DFT results

Mg5Ni3O8 (space group R-3m), point defect V_Mg[0] (site 1 of 3), 32-atom supercell / vdW-DF-C09 / net spin magnetisation per cell: 10 μB / largest atomic spin magnetic moment: 1.499 μB
Cu2HfSe3 (space group C2/m) / r2SCAN / formation energy: -0.86 eV per atom
Ca2CdAsBi (space group Cmc21), (010) surface, 8.1 Å film / LDA / surface formation energy: 0.85 J/m²
MoPd5 (space group Cmmm), point defect Pd_Mo[0], Mo-rich environment, 36 atoms per supercell / r2SCAN / defect formation energy: -0.24 eV
RhAg8(001) slab (space group I4/mmm), 8.1 Å thick / HSE06 (remark: doubtful) / DOS within ~0.2 eV of E_F: 0.226 states/eV per atom
GeSiCSn (space group Pmc2_1), point defect Sb_Sn, site fraction 1/8 / PET-OMat-S (machine-learned potential) / substitution energy: 0.67 eV
ScIn2N3 (space group P-3m1), (10-10) surface, 11.3 Å film / r2SCAN / surface formation energy: 2.75 J/m²
Zr3MoC2N2 (space group P1), point defect Zr_Mo[0], vs. pure elements, 32 atoms/cell / HSE06 (remark: doubtful: it includes the strain energy of another functional's geometry) / defect formation energy: -3.34 eV
Au2Sn (space group I4/mmm), (101) surface, 6.8 Å film / HSE06 (remark: doubtful: it includes the strain energy of another functional's geometry) / surface formation energy: 0.47 J/m²
CdMg3S3Se (space group Amm2) / MS2 / volume: 24.0 Å³/atom
TiRu3P2 (space group Pmc21), (010) surface, 20.4 Å film / HSE06 (remark: doubtful: it includes the strain energy of another functional's geometry) / surface formation energy: 2.48 J/m²
SrAu2AgAl2 (space group P-3m1) / PBEsol / DOS within ~0.2 eV of E_F: 0.378 states/eV per atom / Hill-averaged shear modulus G_H: 37.04 GPa / Hill-averaged Young's modulus: 95.38 GPa / elastic constant C11: 156.2 GPa / elastic constant C12: 60.07 GPa / elastic constant C13: 46.51 GPa
Sc2GeSb2Te7 (space group P-3m1), point defect P_Te (next to 3 Sc), site fraction 1/21 / r²SCAN+rVV10+SOC (remark: doubtful) / substitution energy: 1.21 eV
Zr2Co2Sn (space group P4/mbm) / r²SCAN+rVV10 / volume: 16.6 Å³/atom
CaCu2O4 (space group Pmna), point defect Hg_Cu, site fraction 1/8 / WC (remark: doubtful: it includes the strain energy of another functional's geometry) / substitution energy: 1.36 eV
FeCo2Ni4 (space group Cm) / r2SCAN / volume: 10.7 Å³/atom
MnN (space group I4/mmm) / HSE06 / largest atomic spin magnetic moment: 3.733 μB; vs measured: MnN (theta-MnN, tetragonally distorted NaCl type, I4/mmm): ordered moment = 3.3 μB (for Mn, 300 K, neutron powder diffraction)
MgBe2N2(10-11) slab (space group P-3m1), 11.4 Å thick / PBEsol+D3 (remark: doubtful: it includes the strain energy of another functional's geometry) / surface formation energy: 2.03 J/m²
In2Al2PAs3 (space group P3m1), (11-20) surface, 10.3 Å film / WC / computed direct band gap: 1.327 eV
LaPdZnGe2 (space group I-4m2), point defect In_Zn, site fraction 1/5 / r2SCAN / DOS within ~0.4 eV of E_F: 0.229 states/eV per atom
WAlN2 (space group P3m1), neutral Al vacancy (site 1 of 2), 32-atom cell, from the pure elements / r2SCAN / defect formation energy: 5.43 eV
Ta4Ir5 (space group I4/mmm) / r2SCAN / computed band gap E_g: 0.00 eV
Ti2NbPd9 (space group P4/mmm), neutral Nb vacancy, 48-atom cell, from the pure elements / r²SCAN+SOC (remark: doubtful: it includes the strain energy of another functional's geometry) / defect formation energy: -0.53 eV
CaZn2GaSi(100) slab (space group I-4m2), 8.0 Å thick / LDA (remark: doubtful) / DOS within ~0.2 eV of E_F: 0.314 states/eV per atom
In2GaP3 (space group Cm), point defect Si_P (site 1 of 6), 8.33% Si doping / HSE06 / computed maximum gap around the Fermi energy: 1.374 eV / computed HOMO-LUMO gap: 0.000 eV
Pt5Ni4, thin (001)-oriented layer, ~8 Å slab cut parallel to {210} of the cubic parent structure, with Ir occupying the outermost Ni sites / PBEsol / magnetic moment: 0.37 μB/atom
Pd4NiCuSn2 (space group Pmmm), point defect Pd_Sn[0], 32-atom supercell / r2SCAN (remark: doubtful: the average over energy may be far from the value at the Fermi level itself, and can even change the other way) / DOS within ~0.4 eV of E_F: 0.449 states/eV per atom
TiMo6(100) slab (space group Fmmm), 6.3 Å thick / r2SCAN (remark: doubtful) / DOS within ~0.2 eV of E_F: 1.105 states/eV per atom
MgPdGa(100) slab (space group Pnma), 11.6 Å thick / MGGAC / work function Φ: 3.82 eV
Cs2Ru4As3P (space group Amm2) / r2SCAN / mean bond length at the P site for 4-fold coordination: 2.274 angstrom
PtNi6Sn (space group P-6m2), point defect V_Ni[0] (site 1 of 2), 24-atom supercell / PBEsol+DMFT / largest screened d-shell local moment in the paramagnetic phase: 0.251 μB / largest instantaneous d-shell magnetic moment: 1.032 μB
Mg2Ga (space group P31m), neutral Mg-on-Ga antisite (site 2 of 2), 54-atom cell / r2SCAN / average outward relaxation of the first-neighbor shell around the defect: 0.108 angstrom